We ran r²SCAN+rVV10 with PBEsol's Born charges and ε∞ on a (101) superlattice of rutile TiO2 and HfO2 (2 and 1 cation planes in turn, stress-free, space group P21/c, the ideal rutile cell's axes, single domain at 0 K and fixed strain) (remark: this method missed its lab check; the rutile cell can't hold a distortion that may lower it; undoped rutile TiO2 comes out much too soft) and found that its mean static dielectric constant ε<sub>0</sub> is 166, its ε<sub>⊥</sub>(ω = 0) normal to the layers is 77.2, its ε<sub>a</sub>(0) is 134, its static permittivity in the b direction is 230 and its static dielectric constant along c is 134.
We ran transition-state theory on rev-vdW-DF2//r²SCAN+rVV10 on the reaction Mo(NMe2)4 → C8H23MoN4* + H* (by C-H scission; Mo(NMe2)4 = tetrakis(dimethylamido)molybdenum) on bare Cu(111) slab (at a gas pressure of 10 Pa, in a 0.88 nm² simulation cell) (remark: this method missed its lab check on sticking probabilities; assumes that the H is carried off; crowded by its periodic images; with estimated vibrations) and found that its log10(net TOF / s⁻¹) at 150 °C, without competing reactions is 2.6, its log10(net TOF / s⁻¹) at 250 °C, without competing reactions is 1.3, its log10(net TOF / s⁻¹) at 350 °C, without competing reactions is 0.5 and its log10(net TOF / s⁻¹) at 450 °C, without competing reactions is 0.0.
We ran r²SCAN+rVV10 on tricarbonyl(2,3-dimethylbutadiene)ruthenium adsorbed on a full inhibitor layer of acetylacetone (enol) (bound by Hacac → C5H7O2* + ½ H2; 2.5 per nm²) on bare Ru(0001) (1.57 nm² cell) (remark: not checked against measurements; it binds more strongly between the inhibitors) and found that its adsorption energy of the intact molecule, negative when bound is -0.79 eV.
We ran HSE06-D3//r²SCAN+rVV10 on NiCp2 adsorbed on α-cristobalite SiO2(101) with 2.4 OSiMe3 and 2.4 OH per nm² (coverage 0.61 per nm², reacted: NiC11H13 (with CH3 from the surface, on Si), 2 Ni-C bonds opened) (remark: not checked against measurements; one of several forms of this termination; other products may be lower) and found that its reaction energy for chemisorption from the gas, with reaction at the surface (negative = exothermic) is -0.26 eV.
We ran HSE on H_i near the a-Al<sub>2</sub>O<sub>3</sub>/a-InGaZn<sub>4</sub>O<sub>7</sub> interface (on the a-Al<sub>2</sub>O<sub>3</sub> side, 1.1 Å from interface 1, bonds: 1 O at charge +1, 1 Ga and 1 Zn at charge -1) (remark: one site in one model; one charge is only metastable; its depth differs with its charge; this method missed its lab check; includes rebonding) and found that its ΔQ (+1/-1) is 7.4 amu^½ Å.
We ran ωB97M-V//ωB97X-D3(BJ) on the gas-phase dissociation Ti(NHMe)(OMe)3⁻ → Ti(OMe)3 + NHMe⁻ (remark: not checked against measurements) and found that its dissociation energy (T = 0 K) is 3.11 eV.
We ran GGA-PBEsol on 12.5% Ge-substituted polar orthorhombic ZrO<sub>2</sub> (space group Pca21), clustered dopant configuration (fully relaxed Zr<sub>28</sub>Ge<sub>4</sub>O<sub>64</sub> supercell, single-domain, x_1 along the long axis and x_3 along P, with P referenced to fluorite) (remark: not checked against measurements) and found that its stiffness coefficient C44 is 77 GPa, its stiffness coefficient C55 is 46 GPa and its stiffness coefficient C66 is 96 GPa.
When the reaction CH4* → CH3* + H* on Ru/Si-terminated CsCl-type RuSi(110) is calculated with rev-vdW-DF2 (remark: not checked against measurements), the ΔE of reaction with adsorbates at infinite separation is 0.52 eV.
When a Cl atom (in Cl3Hf; bonded to Hf) of the adsorbed product of the step HfCl4 → HfCl3* + Cl* on pristine (-111) facet of m-ZrO<sub>2</sub> (adsorption density 0.75 nm⁻²) is calculated with r²SCAN ΔSCF on r²SCAN+rVV10 geometries (remark: its lab check passed, but had no case like this; the product may have lower forms), the Cl 2p3/2 binding energy (referenced to the vacuum level of the adsorbate-free surface, calibrated to one measured line) is 204.40 eV.
We ran r²SCAN+rVV10 on a shorted capacitor of wurtzite GaN (0001) between O-ended RuO2(101) electrodes (8 cation planes thick, rutile RuO2 strained to fit the film, single domain, planes counted from the interface that the polarization points away from) (remark: not checked against measurements; the electrode is strained by up to 5.2%; an electrode reconstructed; an interface reacted) and found that its plane-resolved DOS at E = E<sub>F</sub> in cation plane no. 1 is 0.026 per eV per cation, its plane-resolved DOS at E = E<sub>F</sub> in cation plane no. 2 is 0.0023 per eV per cation, its plane-resolved DOS at E = E<sub>F</sub> in cation plane no. 3 is 0.00043 per eV per cation, its plane-resolved DOS at E = E<sub>F</sub> in cation plane no. 4 is 0.00017 per eV per cation, its plane-resolved DOS at E = E<sub>F</sub> in cation plane no. 5 is 0.00041 per eV per cation and its plane-resolved DOS at E = E<sub>F</sub> in cation plane no. 6 is 0.0019 per eV per cation.
We ran r²SCAN on r²SCAN+rVV10 geometries on a surface Si atom (bonded to 4 Ni and Si, and to C of the adsorbate; 0.1 Å above the adsorbate-free surface's top heavy atom) beside reacted acetic acid (split into C2H3O (on Ni and Si) and OH (on Si)) on bare NiSi(010), in the setting Pnma, whose b is the shortest axis (coverage 0.89 per nm²) (remark: the thin slab distorts; the surface is metastable, as it has a lower form; other products may be lower) and found that its Q<sub>Bader</sub> of Si (ground state) is 1.02 e and its final-state Bader charge of Si, including the core-hole charge is 0.18 e.
We ran LAK on r²SCAN geometries on an H atom (neighbours In at 1.75 Å (which has 5 O), In at 1.98 Å (4 O); nearest O at 2.38 and 2.54 Å) at interstitial H (charge -1; as H on metal; nearest metals In at 1.8 Å, In at 2.0 Å, Ga at 2.8 Å, In at 3.0 Å and In at 3.6 Å) in amorphous In-Ga-O with In:Ga = 1:2 (remark: such values missed their lab check, which had only other elements; a learned potential made the glass; usually not the lowest form at this charge; includes a lasting rearrangement of the glass) and found that its ²H quadrupolar coupling constant (C_Q) is 0.083 MHz and its quadrupole asymmetry parameter η is 0.10.
In experiments on ZrTe (P-6m2), a = 3.763, c = 3.862 Å (diffraction). When ZrTe (space group P-6m2) is calculated with GGA-PBEsol, the a is 3.738 angstrom and the c-axis lattice parameter is 3.853 angstrom.
We ran rev-vdW-DF2 on solid Zn4(dmae)4(Et)4 (molecular crystal, P21/c, Z = 4 (primitive cell), ordered model of the disordered structure) and found that its volumetric mass density is 1.425 g/cc and its length of the unique-axis lattice vector is 10.770 angstrom.
We ran r²SCAN on an In atom (neighbours O at 2.01, 2.04, 2.06 and 2.10 Å; nearest metal Zn at 2.88 Å; 4.49 Å from the defect) at an O vacancy (charge +1; the missing O was bonded to 2 Ga and 1 Zn; nearest metals Ga at 1.7 Å, Zn at 2.9 Å, Ga at 3.0 Å, Ga at 3.1 Å and Ga at 3.3 Å) in amorphous In-Ga-Zn oxide (In:Ga:Zn = 1:3:2) (remark: not checked against measurements; a learned potential made the glass; this method's Ga and In couplings were 30 to 70% too small in two measured radicals; the isotropic part lacks core polarization; this form is never the stable one in HSE06) and found that its isotropic hyperfine parameter a for In-115 is 258 MHz, its ¹¹⁵In hyperfine coupling tensor principal component (smallest in magnitude) is 253 MHz, its principal hyperfine parameter A<sub>ii</sub> of ¹¹⁵In (second largest in magnitude) is 254 MHz and its A<sub>max</sub>(¹¹⁵In) (hyperfine principal value of largest magnitude) is 268 MHz.
When the reaction Zn-O + H2O → Zn-OH + H-O of one molecule with one Zn-O bond in a-Zn<sub>2</sub>SiO<sub>4</sub> (at one 2.09 Å bond picked for a low product, with the attacked Zn bonded to 4 O, and the leaving O to 1 Si and 2 Zn at angles of 97° and 137° to the bond) is calculated with r²SCAN+rVV10 (remark: this method missed its lab check on reaction energies; a learned potential made the glass; other bonds change too; the search is unsure in glasses with a metal; includes a settling of the glass itself), the reaction energy ΔE referenced to the isolated molecule and the bare glass, negative if favorable is -1.61 eV.